Computed values

CuZnS2 in P3m1 was studied in r2SCAN, where its net moment equals 0.00 μB per atom.

Within r2SCAN, SrWMoO7 in P21/c is found to have a volume of 15.8 Å³ per atom.

Ca3Ta2Nb2O8F2 in P21/m was studied in r2SCAN, where its net moment equals 0.00 μB per atom.

Within Boltzmann equation in r2SCAN+rVV10, Zn4GeTe5 in P3m1 (temperature: 300) is found to have a mean lattice thermal conductivity at 300 K by the Boltzmann equation in r2SCAN of 4.19 W/(m K), a lattice thermal conductivity in r2SCAN with dispersion forces at 300 K in the worst direction of 2.52 W/(m K), a ratio of the lattice thermal conductivity in r2SCAN with dispersion forces at 300 K in the best direction to that in the worst of 2, a mean width of the phonons, as a share of their frequency, in r2SCAN with dispersion forces at 300 K of 1.4 % and a share of the lattice thermal conductivity that is tunnelling between modes at 300 K by the Boltzmann equation in r2SCAN of 2.44 %.

Dy6ErS8 in Fm-3m was studied in r2SCAN, where its coherence length without defects in r2SCAN equals 2260 nm, its London penetration depth without defects in r2SCAN equals 50 nm, its product of λ and the phonons' mean square energy in r2SCAN equals 143 meV² and its logarithmic mean energy of the phonons that couple in r2SCAN equals 13.9 meV.

Within Boltzmann equation in the hybrid HSE06, with Te's mass set to 79, CuBe2AlTe4 in I-4 (temperature: 300, mass of: Te, mass: 79.0) is found to have a mean lattice thermal conductivity at 300 K by the Boltzmann equation in HSE06, with one element's mass changed of 15.04 W/(m K), a lattice thermal conductivity in its best direction at 300 K by the Boltzmann equation in HSE06, with one element's mass changed of 15.38 W/(m K), a lattice thermal conductivity in its worst direction at 300 K by the Boltzmann equation in HSE06, with one element's mass changed of 14.34 W/(m K), a ratio of the best direction's lattice thermal conductivity to the worst's at 300 K by the Boltzmann equation in HSE06, with one element's mass changed of 1.07, a mean lattice thermal conductivity with one isotope of each element at 300 K by the Boltzmann equation in HSE06, with one element's mass changed of 15.47 W/(m K) and a mean width of the phonons, as a share of their frequency, at 300 K by the Boltzmann equation in HSE06, with one element's mass changed of 0.66 %.

The (100) surface of CaPb5 in P4/mmm was studied in r2SCAN, where its surface energy equals 0.43 J/m².

Within r2SCAN, GaAlO3 in R32 is found to have a volume of 9.1 Å³ per atom.

Pb4La4Ti7O24 in I4/mmm was studied in r2SCANh, where its volume equals 12.9 Å³ per atom.

NaCuS2 in C2/m was studied in HSE06, where its calculated band gap equals 0.00 eV.

ScGe in Pnma (spin-orbit: if heavy) was studied in r2SCAN, where its logarithmic mean energy of the phonons that couple in r2SCAN, with any correction for spin-orbit coupling equals 21.2 meV and its product of λ and the phonons' mean square energy in r2SCAN, with any correction for spin-orbit coupling equals 134 meV².

chalcopyrite CuAlSe2 was studied in r2SCAN, where its shear modulus equals 32 GPa and its Young's modulus equals 83 GPa.

Mg7Ga3 in P63mc was studied in r2SCAN, for the best-conducting or the mean polarisation, where its energy of the lowest plasmon for the best-conducting or the mean polarisation equals 12.30 eV.

Within a learned potential, harmonic, on a structure that the potential relaxed and DFT didn't, CrTiNbO6 in P3 is found to have a lowest optical phonon at Γ (negative if imaginary) by a learned potential of 160 cm⁻¹, a highest phonon at Γ without the LO shift by a learned potential of 831 cm⁻¹, a lowest phonon among the waves that double the cell (negative if imaginary) by a learned potential of 88 cm⁻¹, a most imaginary phonon (negative, or 0 if there is none) by a learned potential of 0 cm⁻¹, a top of the phonon spectrum by a learned potential of 866 cm⁻¹ and a mean phonon frequency by a learned potential of 402 cm⁻¹.

Within r2SCAN, CuCl2 in Pnnm is found to have an energy of formation of -0.75 eV per atom. When CuCl2 (C2/m) is measured, the formation enthalpy is -220.1 kJ/mol (298 K).

Ga2Te3 in Imm2 was studied in r2SCAN+rVV10 with independent particles and HSE06's gap, at long wavelengths, where its long-wave birefringence by independent particles equals 0.094 and its long-wave refractive index by independent particles equals 3.05.

Within r2SCAN, CaMg2Bi2 in P-3m1 is found to have a bulk modulus of 39 GPa. In the lab, CaMg2Bi2 (P-3m1) shows a bulk modulus of 36 GPa (resonant ultrasound spectroscopy).

MgAs2Te4 in R-3m was studied in HSE06, where its calculated band gap equals 0.81 eV.

Within r2SCAN, BaLaGaO4 in P212121 is found to have a density of 6.33 g/cm³, an energy above competing phases of -19 meV/atom and a cohesive energy of 5.87 eV/atom.

Within r2SCAN+rVV10, the (100) surface of TlRuI3 in Pnma is found to have a surface energy of 0.37 J/m².

Within r2SCAN, the (001) surface of HgIn2SnP4 in I-42m is found to have a surface energy of 0.70 J/m².

Mn4Rh3O14 in P42/mnm was studied in r2SCAN+U, where its density equals 6.09 g/cm³ and its states at Fermi level equals 0.243 per eV per atom.

TlInS2-II in R-3m was studied in PBEsol, where its density equals 6.79 g/cm³.

Within LDA, Er7In9O24 in R-3 is found to have an energy of formation of -2.77 eV per atom.

Lu3SiSe2 in P-3m1 was studied in r2SCAN, where its density equals 8.56 g/cm³, its energy above competing phases equals 62 meV/atom, its cohesive energy equals 5.31 eV/atom and its states at Fermi level equals 0.26 per eV per atom.

Within r2SCAN, L12 Pd3Sn in Pm-3m is found to have a density of 11.35 g/cm³, an energy above competing phases of -41 meV/atom, a cohesive energy of 4.39 eV/atom and a states at Fermi level of 0.21 per eV per atom.

Within r2SCAN, Cs4Pt3S5 in R-3c is found to have a density of 5.74 g/cm³, an energy above competing phases of 43 meV/atom and a cohesive energy of 3.86 eV/atom.

Within HSE06, of the electrons alone, at long wavelengths, Gd8W9Mo3O48 in R3 is found to have a refractive index of 1.581 and a birefringence of 0.001.

YSc2Se3 in P-3m1 was studied in linear response in r2SCAN, where its electron-phonon coupling λ in r2SCAN equals 1.18.

Within r2SCAN, Y2Hf2N3 in C2/m is found to have a bulk modulus of 166 GPa.

Within r2SCAN, TiTa13C7 in P3 is found to have a shear modulus of 157 GPa and a Young's modulus of 394 GPa.

KGeTaO5 in C2/c was studied in G₀W₀@r2SCAN, where its least direct gap by G0W0 from r2SCAN equals 5.80 eV and its excess of the least direct gap over the band gap by G0W0 from r2SCAN equals 0.13 eV.